First-principles data

Calculations on orthorhombic Ga₂InAs₃ (space group Pmm2) with PBEsol yield a mean atomic volume of 24.4 Å^3/atom.
With HSE12, we obtain for trigonal ordered Ti₀.₅Hf₀.₅S₀.₅Se₁.₅ (space group P3m1) a calculated VBM–CBM gap of 0.65 eV.
Calculations on ZrTaRu (space group I4mm) with AM05 (remark: doubtful: it includes the strain energy of another functional's geometry) yield a formation energy per atom of -0.33 eV atom⁻¹.
Calculations on rhombohedral AgB (space group R-3m) with LDA yield a mean atomic volume of 11.5 Å^3/atom.
Calculations on Ba2TlTaO6 (space group Fm-3m) (+1.6% uniaxial strain along [001]) with GLLB-SC yield a calculated lowest direct bandgap of 4.427 eV.
Calculations on Ta2Se3 (space group P21/m) (+2.4% biaxial strain in the (100) plane, other dimensions held) with PBEsol yield a calculated VBM–CBM gap of 0.00 eV.
With HSE06, we obtain for cubic chromium(IV) oxide (space group Fm-3m) (fixed WO₂ cell) a calculated VBM–CBM gap of 0.30 eV.
Calculations on orthorhombic VW₂Nb₂Ta (space group Cmmm) with PBEsol yield a room-temperature resistivity of 11.9 micro-ohm cm.
Calculations on rhombohedral AlZn₂Ba (space group R-3m) with LDA yield a formation energy per atom of -0.17 eV atom⁻¹.
Calculations on tetragonal InZnNi₂Pt₂Sc₂ (space group P-4m2) with HSE06 yield a mean atomic volume of 15.7 Å^3/atom.
Calculations on tetragonal Ga₂InP₂As (space group I-4m2) with HSE06 yield a calculated VBM–CBM gap of 1.64 eV.
Calculations on cubic InAu₂Ti (space group Fm-3m) with r²SCAN yield a mean atomic volume of 18.0 Å^3/atom. As measured, InAu2Ti (Fm-3m) has a volume of 17.38 Å³/atom (diffraction).
With MACE-MPA-0 (machine-learned potential), we obtain for orthorhombic ordered In₀.₇₅Ga₀.₂₅As₀.₇₅Sb₀.₂₅ (space group Pmm2) (fixed In₃GaP₃Sb cell) a softest optical mode frequency at q = 0 (negative if unstable) of 30.72 cm-1.
With TASK, we obtain for tetragonal ordered Ta₄Al₀.₅Ga₀.₅Ge (space group P422) (+2.4% biaxial strain parallel to (001), zero out-of-plane strain) a near-Fermi-level density of states (DOS, window half-width ≈ 0.4 eV) of 0.512 states/eV per atom.
With r²SCAN-L, we obtain for tetragonal BiLaO₂Cl₂ (space group P4mm) a mean atomic volume of 19.1 Å^3/atom.
Calculations on tetragonal AuNiTi₂ (space group P4mm) (+2.4% biaxial strain parallel to (100), zero out-of-plane strain) with r²SCAN yield a mean NN distance of 2.655 angstrom, a min. Ti–1NN distance of 2.552 angstrom and a maximum first-shell bond length around titanium of 3.345 angstrom.
Calculations on orthorhombic AgNa₄I₅ (space group Immm) with r²SCAN yield a calculated VBM–CBM gap of 2.94 eV.
Calculations on trigonal LaSr (space group P-3m1) with HSE06 yield a mean atomic volume of 46.8 Å^3/atom.
Calculations on Li3PTe4 (space group I-43m) with PBEsol yield a formation energy per atom of -0.44 eV atom⁻¹.
Calculations on monoclinic Ga₃Sc₄Si₅ (space group Cm) with PET-OMAD-S (machine-learned potential) yield a formation energy per atom of -0.53 eV atom⁻¹.
Calculations on trigonal ordered In₀.₅Al₀.₅N (space group P3m1) with PBEsol yield a calculated lowest direct bandgap of 0.954 eV. As measured, In0.5Al0.5N (alloy, wurtzite, P63mc) has an optical gap of 2.56 eV (film, sputtered on sapphire, degenerate n-type 10^20-10^21 cm-3, Burstein-Moss shifted).
Calculations on 4H hexagonal metallic silver (+2% biaxial strain parallel to (0001)) with GFN1-xTB (tight binding) yield a softest optical mode frequency at q = 0 (negative if unstable) of 53.01 cm-1.
With PBEsol, we obtain for orthorhombic plumbic oxide (space group Pnnm) (under an applied pressure of 4.5 GPa) (remark: without LO-TO splitting) an ω_max(Γ) of 641 cm-1. Measurements on PbO2 (P42/mnm) at ambient pressure find a highest zone-centre phonon of 653 cm⁻¹ (Raman).
Calculations on tetragonal Ca₄GeP (space group P4/mmm) with PBEsol yield a C33 of 95.31 GPa, a C44 of 18.75 GPa, a polarization-averaged intraband plasma energy of 2.517 eV, a ħω_p,ab of 2.404 eV, a c-axis unscreened plasma energy of 2.730 eV and a ρ × λ (directional average) of 29.87 10⁻¹⁶ Ω m².
With PBEsol, we obtain for monoclinic CuCdSr₄P₂As₂ (space group Pm) a formation energy per atom of -0.80 eV atom⁻¹.
With HSE06, we obtain for tetragonal Ac₂SrS₂H₄ (space group I4/mmm) a mean atomic volume of 19.0 Å^3/atom.
Calculations on hexagonal V₄SiC₂P (space group P-6m2) with HSE06 yield a formation energy per atom of -0.75 eV atom⁻¹.
Calculations on monoclinic ordered Ca₂Zn₀.₅Cd₀.₅As₂ (space group Cm) with PBEsol (remark: doubtful) yield an average ε_∞ of 11.03 and a static refractive index n(0) averaged over directions of 3.321.
Calculations on tetragonal Ru₂LaGeP (space group I4mm) (+2% biaxial strain parallel to (001), zero out-of-plane strain) with PBEsol yield a near-Fermi-level density of states (DOS, window half-width ≈ 0.2 eV) of 0.435 states/eV per atom, a strain-induced change in total energy of 16.38 meV per atom and an average in-plane stress (σ_xx + σ_yy)/2 (tensile > 0) of 7.267 GPa.
Calculations on trigonal SnTiZrTe₆ (space group P3m1) with r²SCAN+rVV10 yield a near-Fermi-level density of states (DOS, window half-width ≈ 0.2 eV) of 0.344 states/eV per atom.
Calculations on trigonal Zr₂Ta₃CN₄ (space group P3m1) with LDA yield a formation energy per atom of -1.35 eV atom⁻¹.
Calculations on trigonal AlGaInAs₃ (space group P3m1) with PET-OMat-S (machine-learned potential) yield a C44 of 29.12 GPa, a ν_VRH of 0.258, a hardness (Vickers, empirical estimate) of 4.927 GPa, a polycrystalline longitudinal sound velocity of 4.607 km/s, a transverse elastic wave velocity in the polycrystal of 2.631 km/s and a Debye characteristic temperature from elastic data of 295.3 K.